Calculated properties

SrTiNiAs$_{2}$ (I$\bar{4}$m2, #119) | SCAN+rVV10 | mean atomic volume 19.9 Å3/atom
AlBNP (P3m1, #156), under 20 GPa | LDA | mean atomic volume 10.2 Å3/atom
CuInTe$_{2}$ (Cm, #8) | HSE06 | mean atomic volume 30.6 Å3/atom [measured: CuInTe2 (I-42d): volume = 29.33 Å³/atom (diffraction)]
SrLa$_{3}$Al$_{8}$ (P3m1, #156) | TM | mean atomic volume 22.2 Å3/atom
Li2TaNbO6 (Amm2) | PBEsol | mean atomic volume 13.9 Å3/atom
Hf5Pt3 (P-4m2), +3% uniaxial strain along [001] | HSE06 | mean atomic volume 18.9 Å3/atom
Sc$_{2}$YN$_{3}$ (Cmcm, #63) | PBEsol | mean atomic volume 12.3 Å3/atom
Ag3As (Pmmn) | HSE06 | mean atomic volume 18.0 Å3/atom
ordered Ni$_{2}$Sn$_{0.5}$Si$_{0.5}$O$_{4}$ (F$\bar{4}$3m, #216) | MACE-MPA-0 (machine-learned potential) | mean atomic volume 10.6 Å3/atom
Ca$_{3}$SbBr$_{3}$ (Pm$\bar{3}$m, #221) | r²SCAN | mean atomic volume 32.6 Å3/atom
NaBeAs (P$\bar{6}$m2, #187) | PET-OMat-S+D3(BJ) (machine-learned potential) | mean atomic volume 18.2 Å3/atom [measured: NaBeAs (P63/mmc): volume = 18.85 Å³/atom (diffraction)]
PdPtSn$_{4}$ (P4/mmm, #123) | HISS+SOC | mean atomic volume 22.2 Å3/atom
Mg$_{2}$Si$_{3}$ (Pnnm, #58) | TPSS | mean atomic volume 19.3 Å3/atom
Ge$_{3}$Si$_{11}$ (R3m, #160), ε_[1$\bar{1}$00] = +1.6%, uniaxial | PET-OMat-S (machine-learned potential) | mean atomic volume 21.2 Å3/atom
Ca$_{3}$SeC$_{3}$ (P$\bar{6}$m2, #187), ε_[0001] = -2.25%, uniaxial | r²SCAN | mean atomic volume 18.7 Å3/atom
Hf$_{2}$MoIn (P4/mmm, #123), under 4 GPa | PET-OMat-S (machine-learned potential) | mean atomic volume 19.6 Å3/atom
InGa2P3 (P3m1), -1.6% biaxial strain in the (0001) plane | r²SCAN | mean atomic volume 21.5 Å3/atom
Hf2InN (R3m) | MACE-MPA-0 (machine-learned potential) | mean atomic volume 16.8 Å3/atom
TaP$_{2}$ (P$\bar{1}$, #2) | r²SCAN | mean atomic volume 15.9 Å3/atom
TaCuPtPd (I$\bar{4}$m2, #119) | optPBE-vdW | mean atomic volume 15.2 Å3/atom
CdZr$_{2}$Al (P4/mmm, #123) | LDA | mean atomic volume 19.0 Å3/atom
Lu$_{4}$SnC$_{2}$Sb (P$\bar{6}$m2, #187) | r2SCAN+SOC | mean atomic volume 20.3 Å3/atom
hcp Pd | MS2 | mean atomic volume 14.7 Å3/atom [measured: Pd (Fm-3m): volume = 14.71 Å³/atom (diffraction)]
CuIn3P2Se2 (P-4m2) | OFR2 | mean atomic volume 24.8 Å3/atom